| Formula | Space group | Case | Method | Volume per atom [Å³/atom] | observed |
|---|---|---|---|---|---|
| Hf2ZrTiO8 | Cm | - | PET-OMat-S (machine-learned potential) | 14 | - |
| Cd7S2Se5 | No. 71 | Immm site ordering, fraction of unlike pairs = 29% | RPBE | 24 | - |
| RuAg | Cmmm | - | PBEsol | 15 | - |
| Cu-Zn-Sn compound CuZn3Sn2 | No. 25 | biaxially strained by +1% in the (100) plane | PBEsol | 19 | - |
| zirconium(IV) telluride | No. 164 | biaxially strained by -1% in the (0001) plane | LDA | 28 | - |
| GeSi15 | No. 38 | biaxially strained by -2.4% in the (010) plane | Tersoff (force field) | 20 | - |
| SnSiGe2 | P-4m2 | - | PET-OMat-S (machine-learned potential) | 26 | - |
| zinc-blende gallium mononitride | - | biaxially strained by -1.2% in the (001) plane | PBEsol | 11 | unstrained GaN (P63mc): volume 11.52 Å³/atom (diffraction) |
| La4P2Te3 | No. 187 | - | PBE | 36 | - |
| InLiS | P4/mmm | - | MACE-MPA-0 (machine-learned potential) | 23 | - |
| TiW4 | Fmmm | - | PBEsol | 16 | - |
| copper iron fluoride Cu5FeF8 | No. 166 | - | PBE+U | 14 | - |
| In4AsN3 | P-43m | +0.75% uniaxial strain along [001] | GFN1-xTB (tight binding) | 19 | - |
| Ru-Rh-Ni compound Ru2RhNi | No. 10 | P = 5 GPa | MACE-MPA-0 (machine-learned potential) | 13 | - |
| Ir-Cu compound IrCu3 | No. 139 | - | PBEsol | 12 | - |
| SrMg2Bi2 | P-3m1 | - | LDA | 30 | - |